Calculated properties

r²SCAN run on Ba5Ir2O12 (R-3m) finished: bulk modulus B0 = 80 GPa
r²SCAN+rVV10 run on AlY3C3 (#176) finished: bulk modulus B0 = 116 GPa
r²SCAN run on Pb7PtCr8O32 (P1) finished: bulk modulus B0 = 39 GPa
r²SCAN run on MnLi2C (#191) finished: bulk modulus B0 = 59 GPa
r²SCAN+rVV10 run on SrGeO3 (Pm-3m) finished: bulk modulus B0 = 199 GPa; vs experimental value: bulk modulus = 194 GPa (powder X-ray diffraction in a diamond anvil cell)
r²SCAN run on Na12Ce7O21 (#1) finished: bulk modulus B0 = 62 GPa
r²SCAN run on InAl2F9 (P321) finished: bulk modulus B0 = 27 GPa
r²SCAN+U+rVV10 run on CoKO2 (#166) finished: bulk modulus B0 = 153 GPa
r²SCAN run on V2O3 (#13) finished: bulk modulus B0 = 205 GPa; vs experimental value: V2O3 (α-Al2O3 type (trigonal), R-3c): bulk modulus = 165.79 GPa (single crystal, 273 K, isothermal, Hill average, ultrasonic pulse)
r²SCAN+rVV10 run on Sm3AlO6 (P21/c) finished: bulk modulus B0 = 176 GPa
r²SCAN run on Ta2Sc6C7 (#212) finished: bulk modulus B0 = 153 GPa
r²SCAN+rVV10 run on ZnMgAs2 (#29) finished: bulk modulus B0 = 65 GPa
r²SCAN+rVV10 run on Mg2Al2Te2S3 (P-3m1) finished: bulk modulus B0 = 36 GPa
r²SCAN run on TaCa3NaO6 (#167) finished: bulk modulus B0 = 105 GPa
r²SCAN run on full-Heusler Fe2NbAl (Fm-3m) finished: bulk modulus B0 = 227 GPa
r²SCAN run on CoGa5B6O18 (#2) finished: bulk modulus B0 = 218 GPa